compound; space group; theory; result; expt.
BaSi₇; C2/m; r2SCAN+rVV10; magnetic moment 0.00 μB per atom; -
SbAsO3; Pbca; r2SCAN+rVV10; volume 16.2 Å^3/atom; SbAsO3 (P21/c): volume 16.33 Å³/atom (diffraction)